DFT results

[r²SCAN+SOC] hexagonal AlAuTi (P6_3/mmc), +1.5% biaxial strain in the (10-10) plane, other dimensions held: DOS near EF (about ±0.2 eV) = 0.882 states/eV per atom, E_strained − E_unstrained = 7.067 meV per atom, mean biaxial stress (tension positive) = 4.516 GPa
[hybrid DFT (HSE06)] NbN (Fm-3m): K0 = 346 GPa; vs experimental value: bulk modulus 319 GPa (on a polycrystal)
[MACE-MPA-0 (machine-learned potential)] trigonal RuW2 (P-3m1), on the lattice of V2Ru: modulus of rigidity (Hill average) = 130.3 GPa, modulus of elasticity (Hill average) = 360.9 GPa, C11 = 769.2 GPa, C12 = 418.4 GPa, C13 = 374.4 GPa, C33 = 813.5 GPa
[DFT (r2SCAN)] trigonal CdHgSSe (P3m1), -1.6% biaxial strain in the (0001) plane: lowest zone-center optical phonon frequency (negative if imaginary) = 25.21 cm-1
[rVV10] cubic C4H12Br4FeAs (F-43m): me* = 8.38 m_0
[DFT (PBEsol)] monoclinic Mo2O8W (C2/m): crystal density = 4.805 g/cc, mean NN distance = 1.790 Å, a = 9.780 Å, b-axis length = 5.640 Å, c = 6.312 Å, β (conventional cell) = 90.12 °
[DFT (r2SCAN)] wurtzite-stannite CdCu2GeS4, -0.5% biaxial strain in the (010) plane: atomic volume = 19.7 Å^3/atom; vs experimental value: unstrained CdCu2GeS4 (Pmn21): volume 19.85 Å³/atom (diffraction)
[SevenNet-l3i5 (machine-learned potential)] tetragonal AuCuSn (I4/mmm): atomic volume = 18.9 Å^3/atom
[DFT (r2SCAN)] Fe5Pt4Co (P4/mmm): crystal density = 13.82 g/cc, mean NN distance = 2.608 Å, a = 2.752 Å, c = 17.74 Å, average distance from the Co site to its 12 nearest neighbors = 2.551 Å
[DFT (r2SCAN)] orthorhombic In2O4Sr (Ama2): calculated bandgap = 1.79 eV; vs experimental value: In2O4Sr (tunnel structure, Pnma): band gap 3.6 eV
[SevenNet-l3i5 (machine-learned potential)] trigonal CInNbTa (P-3m1): modulus of rigidity (Hill average) = 58.93 GPa, modulus of elasticity (Hill average) = 157.7 GPa, C11 = 234.2 GPa, C12 = 106.8 GPa, C13 = 131.1 GPa, C33 = 265.4 GPa
[DFT (r2SCAN)] pyrite-type LiO2, at 10 GPa: DOS near EF (about ±0.4 eV) = 1.083 states/eV per atom
[DFT-LDA] Cs2NaNF6 (Fm-3m): calculated minimum vertical band gap = 2.904 eV
[DFT-LDA] NaCrTe2 (R-3m): magnetic moment per atom = 0.75 μB/atom; vs experimental value: NaCrTe2 (P-3m1): saturation moment per atom 0.65 μB (single crystal, in a saturating field, 2 K, SQUID magnetometry)
[DFT (r2SCAN)] rhombohedral Co7Pt2Y3 (R-3m) (remark: without LO-TO splitting): maximum zone-center phonon frequency (no LO-TO splitting) = 260 cm-1
[MS-B86bl] orthorhombic FeMg2N4P (Fmm2): calculated bandgap = 0.45 eV
[r²SCAN+D3(BJ)] rhombohedral P (R-3m), at 2 GPa: atomic volume = 22.1 Å^3/atom; vs experimental value: P (Cmce) at ambient pressure: volume 19.03 Å³/atom (293 K, diffraction)
[MACE-MPA-0 (machine-learned potential)] GaAl3SbAs3 (P3m1): atomic volume = 24.9 Å^3/atom
[LAK] α-quartz O2Si (P3_221): absorption edge at α = 10 μm⁻¹ = 8.406 eV, reflectance (589 nm) = 4.486 %, refractive index n (λ = 589 nm) = 1.537, extinction coefficient at 589 nm = 0.000, refractive index n (λ = 193 nm) = 1.661, extinction coefficient at 193 nm = 0.000; vs experimental value: refractive index 1.5442 (quartz, at 589 nm, 293 K)
[MEAM (force field)] wurtzite AlN (P63mc), +1.12% shear strain between [11-20] and [1-100]: E_strained − E_unstrained = 0.256 meV per atom, shear stress σs = 0.702 GPa
[DFT (r2SCAN)] TiTa2Mo5 (I4/mmm), +1.6% uniaxial strain along [110]: a = 6.395 Å, c = 6.363 Å, crystal density = 11.36 g/cc, mean NN distance = 2.741 Å, minimum first-shell coordination distance d_min of Mo = 2.741 Å, maximum distance from Mo to its first-shell neighbors = 2.788 Å
[PBEsol+D3(BJ)] hexagonal Al3Pd2U (P6/mmm) (remark: not the ground state): DOS near EF (about ±0.2 eV) = 1.420 states/eV per atom, spin polarisation in the vicinity of the Fermi level = 70.95 %, largest atomic spin magnetic moment = 1.971 μ_B; vs experimental value: ordered moment 0.85 μB (hexagonal, for U)
[DFT (PBEsol)] Sr3MgFe2O9 (P-3m1), -1.5% biaxial strain in the (0001) plane: magnetic moment per atom = 0.00 μB/atom
[MACE-MPA-0 (machine-learned potential)] Sr2Nb3O8 (C2/m): modulus of rigidity (Hill average) = 32.36 GPa, modulus of elasticity (Hill average) = 87.94 GPa, Poisson's ratio νH in the Hill approximation = 0.359, isotropic aggregate VP = 5.395 km/s, S-wave velocity of the polycrystalline material = 2.531 km/s, elastic Debye temperature θD = 346.1 K